formula  symmetry  functional  volume [Å³ per atom]  experiment
trigonal Ni₇Co₃Si₂  P3̄m1  DFT (r2SCAN)  10.5  -
cubic MnTl₂O₄  Fd3̄m  r2SCAN+U  14.4  -
rhombohedral Re₃S₂Br₅  R3  r2SCAN+rVV10  29.3  -
monoclinic Ta₂KCsSe₆  Cm  r2SCAN+rVV10  28.9  -
cubic TlCs₂SbF₆  Fm3̄m  DFT (r2SCAN)  22.7  -
CuAu-ordered copper indium telluride  P4̄m2  DFT (r2SCAN)  30.4  CuInTe2 (I-42d): volume 29.33 Å³/atom (diffraction)
SrZnSbH  Cm  hybrid DFT (HSE06)  21.6  -
monoclinic Mn₄Na₃Te₆  C2/m  DFT (r2SCAN)  30.3  -
tetragonal Pt₂RhMn  P4/mmm  DFT (r2SCAN)  14.5  -
CrTcCl6  R-3  r2SCAN+rVV10  20.6  -
CsCl-type AuHo  -  DFT (PBE)  23.0  volume 22.20 Å³/atom (diffraction)
monoclinic TcEuH₈  C2/m  DFT (r2SCAN)  8.4  -
monoclinic Rh₆Cr₂MoW  P2₁/m  DFT (r2SCAN)  13.9  -
hexagonal Ga₃Zn₂Ba₃Si  P6̄m2  DFT (r2SCAN)  28.0  -
orthorhombic Pd₈RhAs  Cmcm  DFT (PBE)  15.7  -
BiNiO3  R3  r2SCAN+U  12.3  -